1. rocksalt lanthanum nitride (Fm-3m): DFT (PBEsol) formation energy -1.4 eV per atom; vs expt.: formation enthalpy -299.4 kJ/mol (298 K)
2. antifluorite sodium sulphide (Fm-3m), structure relaxed at the r²SCAN level: RPA bulk modulus 31 GPa; vs expt.: bulk modulus 49.4 GPa (antifluorite, isothermal, literature value used as model input)
3. Ag2In2GeSe6 (Cc): RPBE formation energy -0.3 eV per atom
4. Heusler Ru2TiSn (Fm-3m): BEEF-vdW lattice constant a 6.309 Å
5. Cu3Au-type ScPt3: vdW-DF2 magnetic moment 0.0 μB per atom
6. alpha-cesium lead trichloride: B3LYP calculated band gap 3.5 eV
7. InAlP2 (I-42d): revTPSS volume 23 Å³ per atom
8. LaOs4Sb12 (Im-3): rev-vdW-DF2 lattice constant a 9.389 Å; vs expt.: a = 9.308 Å